Computed values

crystal  symmetry  case  functional  remark  volume per atom [Å^3/atom]  experiment
LiFeZr2F11  C2/m  -  PBE+U  -  14.2  -
AuIn3  Immm  -  MACE-MPA-0 (machine-learned potential)  -  25.3  -
MoHfCN  P3m1  -  PBEsol  -  10.9  -
Sn$_{2}$Au$_{2}$CuAg  Immm  biaxial ε$_{∥}$ = +1%, (010) plane  vdW-DF-cx  doubtful: it relaxed to a cell whose proportions differ from the given one's by over 8%  19.2  -
AlY$_{3}$N$_{4}$  C2/m  -  PBE  -  13.3  -
PbSiPAs  R3m  at 8 GPa  LDA  -  20.3  -
B-type La2O3  C2/m  -  MACE-MPA-0 (machine-learned potential)  -  16.8  La2O3 (Ia-3): volume 18.62 Å³/atom (diffraction)
ordered W$_{0.25}$Mo$_{0.75}$S$_{1.25}$Se$_{0.75}$  Cm  biaxial ε$_{∥}$ = +0.8%, (100) plane  MACE-MPA-0+D3(BJ) (machine-learned potential)  -  18.9  -
ordered HgS$_{0.6}$Se$_{0.2}$Te$_{0.2}$  Imm2  P = 8 GPa  PBE  -  26.0  -
GaBP$_{2}$  P-4m2  -  PBEsol+D3(BJ)  -  15.4  -
CuTaS3  Pnma  -1% biaxial strain in the (001) plane  SevenNet-0 (machine-learned potential)  -  20.0  unstrained CuTaS3 (Pnma): volume 19.80 Å³/atom (diffraction)
ZnMn  Pm-3m  -  PBEsol  not the ground state  13.1  volume 14.47 Å³/atom (diffraction)
AlGa$_{4}$InAs$_{6}$  P3m1  -1.5% [0001] uniaxial strain  GFN1-xTB (tight binding)  -  23.6  -
2H-SnS$_{2}$  P-3m1  -  PBE+D3(BJ)  -  22.5  -
TaZnNdPbO$_{6}$  F-43m  P = 5 GPa  MACE-MPA-0 (machine-learned potential)  -  12.8  -
PbZnSSe  P4/mmm  -  MACE-MPA-0 (machine-learned potential)  -  23.8  -
ordered In$_{0.5}$Ga$_{0.5}$  Aem2  -  revPBE  -  26.4  -
ordered CdSe$_{0.5}$Te$_{0.5}$  R3m  -  PBEsol  -  30.9  -
GeSi2N4  Pm  +0.8% uniaxial strain along [100]  PBEsol  -  11.1  -
cubic NbCsO$_{3}$  -  -  MACE-MPA-0 (machine-learned potential)  -  14.6  NbCsO3 (P21/c): volume 18.67 Å³/atom (diffraction)
Pb4SSeTe2  Pmm2  -  GFN1-xTB (tight binding)  -  27.3  -
Sn$_{8}$CuAu  C222  +0.8% [010] uniaxial strain  vdW-DF-cx  -  25.1  -
ordered Cd$_{0.5}$Hg$_{0.5}$Te  P3m1  12% unlike-species pairs, P3m1 ordering  PBE  -  36.6  -
SiC  P3m1  +2% [0001] uniaxial strain  PBEsol  -  10.5  unstrained SiC (R3m): volume 10.36 Å³/atom (diffraction)